First-principles data

Measurements on C4H12I4N2 (P-1) find a volume of 14.74 Å³/atom (295 K, diffraction).
Task: estimate the HSE06+D3 result for C4H12I4N2 (space group P-1).
Answer: cell volume per atom 14.9 Å³/atom

Task: estimate the HSE06 result for NbWMo2Rh2 (space group Imm2).
Answer: density of states within about 0.2 eV of the Fermi energy 0.608 states/eV per atom

Measurements on unstrained Fe3Ga (Fm-3m) find an ordered moment of 1.7 μB (for Fe).
Q: What does PBEsol+SOC give for L12 Fe3Ga (under uniaxial strain of -0.75% in the [111] direction)?
A: The density of states within about 0.2 eV of the Fermi energy is 0.567 states/eV per atom, the largest atomic spin magnetic moment is 2.297 Bohr magnetons and the maximum absolute local orbital moment is 0.059 Bohr magnetons.

Task: estimate the PBEsol result for FeRhCo2 (space group P4/mmm).
Answer: cell volume per atom 11.5 Å³/atom

Q: What does r²SCAN give for Ca3Al2In4 (space group C2/m) (remark: without LO-TO splitting)?
A: The highest phonon wavenumber at q = 0 (without LO–TO splitting) is 280 cm^-1.

Q: What does r²SCAN give for TiNi4Al5 (space group P4/mmm) (+2% (001) biaxial strain)?
A: The calculated band-gap energy is 0.00 eV.

Q: What does HSE06 give for ordered Zn2PdGa0.5Al0.5 (space group P-6m2) (remark: doubtful: it includes the strain energy of another functional's geometry)?
A: The ΔH_f is -0.46 eV/atom.

Task: estimate the rVV10 result for V2MoTe6 (space group P-1).
Answer: ΔH_f -0.18 eV/atom